First-principles data

r2SCAN+SOC run on Cs [Im-3m] finished: volume per atom = 122.9 Å³/atom; vs experimental value: volume 111.66 Å³/atom (78 K, diffraction)
PBE run on ordered CdS0.875Se0.125 [P3m1, no. 156] finished: orientationally averaged effective hole mass (harmonic average) = 0.401 m₀